Simulation summary

[GGA-PBEsol] α-cristobalite SiO2: calculated E_gap = 5.55 eV [experiment: SiO2 (amorphous): band gap 8.8 eV (photoconductivity threshold taken as the gap)]
[PET-MAD-S 1.6 (machine-learned potential)] fcc Ca in Fm-3m: Voigt–Reuss–Hill shear modulus = 10.81 GPa, E_Hill = 26.94 GPa, single-crystal elastic constant C11 = 23.94 GPa, single-crystal elastic constant C12 = 14.57 GPa, single-crystal elastic constant C44 = 18.72 GPa, ν_VRH = 0.246 [experiment: shear modulus 7.4 GPa (fcc), Young's modulus 19.6 GPa (α (fcc)), C11 28 GPa, C12 16 GPa (single crystal), C44 16 GPa, Poisson's ratio 0.31 (fcc, polycrystal, derived from measured elastic moduli)]
[PBEsol on HSE06 bands + spin-orbit coupling] 2H-SiC in P63mc, pressure: 10 GPa (remark: doubtful): electron mobility in the ab plane at 300 K = 1394 cm² V⁻¹ s⁻¹ [experiment: SiC (4H, P63mc) at ambient pressure: electron mobility 950 cm²/(V s) (in the basal plane)]
[GGA-PBEsol] face-centered cubic Al, -1% (110) biaxial strain: DOS near E_F (about ±0.2 eV) = 0.402 states/eV per atom, mean magnitude of the group velocity on the Fermi surface = 14.34 10⁵ m/s, free-carrier plasma energy averaged over all directions = 12.44 eV, direction-averaged resistivity scaling figure of merit (ρ_0λ) = 5.016 10⁻¹⁶ Ω m² [experiment: unstrained Al (Fm-3m): plasma energy 15.1 eV (Drude plasma energy), product of resistivity and mean free path 7.6 10⁻¹⁶ Ω m² (single crystal, by Fuchs' model, residual resistivity against thickness)]